Computed values

r2SCAN run on AlSr in contact with amorphous HfSiO₄ (remark: a learned potential made the glass; this method failed a lab check: effective work function on HfO₂) finished: effective work function of the metal on the dielectric = 3.68 eV
PBEsol run on C15 HfV2 (Fd-3m) finished: average volume per atom = 16 A^3/atom [experiment: volume = 16.97 Å³/atom (diffraction)]
r2SCAN+rVV10 with HSE06 band edges run on Pt(110)/1L-PtTe₂ (remark: the sheet didn't stay whole; this method failed a lab check: a barrier's change between two contacts, against spectra) finished: electron barrier height = 1.03 eV, hole barrier height = -0.382 eV
r2SCAN+rVV10 run on cubic La₂Hf₂O₇(110) on a K2NiF4-type Ba₂ZrS₄(110) substrate finished: work of interfacial separation = 0.870 J m⁻², minimum distance across the interface d_min = 1.96 Å, interface dipole Δ = -0.911 eV
r2SCAN+rVV10 run on monoclinic Y₂Si₂O₇(110) on a cubic Ge(111) substrate finished: work of interfacial separation = 0.822 J m⁻², minimum distance across the interface d_min = 1.93 Å, interface dipole Δ = -1.04 eV
r2SCAN+rVV10 with HSE06 band edges run on Fm-3m Cs2ZrCl6(100) on 4H SiC(11-20) finished: valence band offset of the film with respect to the substrate = -2.54 eV, conduction band offset of the film with respect to the substrate = -0.761 eV
r2SCAN run on ZrOsB (I4₁/amd, #141) finished: magnetic moment per atom = 0.0 Bohr magnetons per atom
HSE06 with spin–orbit coupling run on InGaAs (In content 50%)/InAlP (In content 43.75%) heterojunction grown on In₀.₃₇₅Ga₀.₆₂₅As(001) finished: conduction band offset of the second layer with respect to the first layer = 0.495 eV, valence band offset of the first layer with respect to the second layer = 0.666 eV, computed bandgap of the first layer = 0.708 eV, computed bandgap of the second layer = 1.87 eV
r2SCAN with HSE06 band edges run on V3Si on ZnSe(110) (remark: this method failed a lab check: a barrier's change between two contacts on one III–V crystal; this method failed a lab check: a barrier's change between two nitrides or other such compounds on Si or Ge) finished: electron barrier height = 0.904 eV, hole barrier height = 1.39 eV
r2SCAN+rVV10 run on W(110)–HfN(001) interface finished: work of separation (WoS) = 3.93 J m⁻², work of adhesion (capped at twice the metal surface energy) = 3.93 J m⁻², Young contact angle θ_Y = 89.8 °, metal–substrate distance = 2.34 Å
r2SCAN run on Zr3BeB5 (Cmcm) finished: rigidity modulus = 217 GPa, Young's modulus = 491 GPa
r2SCAN+rVV10 run on cubic InAs(110) on a SiC(110) [F-43m] substrate finished: work of interfacial separation = 1.59 J m⁻², minimum distance across the interface d_min = 2.26 Å, interface dipole Δ = -0.465 eV
r2SCAN+rVV10 run on monoclinic BiVO₄(11-1) on a M-GdNbO₄(110) substrate finished: minimum distance across the interface d_min = 2.31 Å, interface dipole Δ = 1.06 eV
r2SCAN+rVV10 run on rhombohedral Pt₃Te₄(0001) on a NaCl-type KH(100) substrate finished: minimum distance across the interface d_min = 3.49 Å, interface dipole Δ = 1.05 eV
HSE06 with spin–orbit coupling run on InGaSb (In content 43.75%)/AlAsSb (Sb content 75%) heterojunction grown on In₀.₂₅Al₀.₇₅Sb(001) finished: conduction band offset of the second layer with respect to the first layer = 0.425 eV, valence band offset of the first layer with respect to the second layer = 0.445 eV, computed bandgap of the first layer = 0.256 eV, computed bandgap of the second layer = 1.13 eV
r2SCAN+rVV10 with HSE06 band edges run on cubic NaCl(100)/cubic CuI(100) heterojunction finished: valence band offset of the film with respect to the substrate = -3.62 eV, conduction band offset of the film with respect to the substrate = 0.512 eV
r2SCAN+rVV10 with HSE06 band edges run on Ag(001)–LiTaO₃(10−10) interface finished: electron barrier height = 1.49 eV
r2SCAN+rVV10 run on Pm-3m YMg(100) on Pnma NiSi(001) finished: work of interfacial separation = 3.52 J m⁻², minimum distance across the interface d_min = 2.67 Å, CPD = -1.76 eV
r2SCAN run on Tc₄N (C2/m, #12), (112) face finished: work function φ = 4.9 eV
r2SCAN+rVV10 with HSE06 band edges run on NiTe₂/1L-WS₂ (remark: this method failed a lab check: a barrier's change between two contacts, against spectra) finished: electron barrier height = 0.842 eV, hole barrier height = 1.22 eV
r2SCAN+rVV10 with HSE06 band edges run on ReO3-type ScF₃(110)/hexagonal MoSe₂(0001) heterojunction finished: valence band offset of the film with respect to the substrate = -7.63 eV, conduction band offset of the film with respect to the substrate = -0.236 eV
HSE06 with spin–orbit coupling run on SiSn (Sn content 6.25%)/SiGe (Ge content 3.125%) heterojunction grown on Si(001) finished: conduction band offset of the second layer with respect to the first layer = 0.0275 eV, valence band offset of the first layer with respect to the second layer = 0.224 eV, computed bandgap of the first layer = 0.846 eV, computed bandgap of the second layer = 1.10 eV
r2SCAN+rVV10 with HSE06 band edges run on Fd-3m Si(100) on R-3m B6O(10-11) finished: valence band offset of the film with respect to the substrate = 0.574 eV, conduction band offset of the film with respect to the substrate = -1.11 eV
r2SCAN run on Ir₃Sr in contact with amorphous Al₂O₃ (remark: a learned potential made the glass; this method failed a lab check: effective work function on HfO₂) finished: effective work function of the metal on the dielectric = 3.67 eV
r2SCAN+rVV10 with HSE06 band edges run on cubic CaO(100)/tetragonal Ba₃SiO₅(110) heterojunction finished: valence band offset of the film with respect to the substrate = -0.323 eV, conduction band offset of the film with respect to the substrate = 0.0495 eV
r2SCAN+rVV10 with HSE06 band edges run on cubic RbBr(100)/rhombohedral IrF₃(10-11) heterojunction finished: valence band offset of the film with respect to the substrate = -1.98 eV, conduction band offset of the film with respect to the substrate = 0.145 eV
r2SCAN run on ErSi/ZnS(001) interface finished: interfacial energy γ = -1.02 J m⁻²
r2SCAN+rVV10 run on rutile-type RuO₂(100) on a cubic ScPt₃(100) substrate, lattice match 3 finished: work of interfacial separation = 3.17 J m⁻², minimum distance across the interface d_min = 1.93 Å, CPD = 1.30 eV
r2SCAN+rVV10 with HSE06 band edges run on B3 AlSb(111)B/orthorhombic SrCaSi(100) heterojunction, lattice match 2 finished: valence band offset of the film with respect to the substrate = -0.414 eV, conduction band offset of the film with respect to the substrate = 0.299 eV
r2SCAN+rVV10 run on hexagonal MoSe₂(0001) on a hexagonal WSe₂(0001) substrate finished: work of interfacial separation = 0.384 J m⁻², minimum distance across the interface d_min = 3.70 Å, interface dipole Δ = 0.0948 eV
r2SCAN run on HoZrPt (P-62m, #189) finished: first-step mass gain due to Mg uptake = 5.4 %
r2SCAN+rVV10 run on A15 W(100) on a trirutile MgSb₂O₆(001) substrate finished: minimum distance across the interface d_min = 1.82 Å, interface dipole Δ = -0.276 eV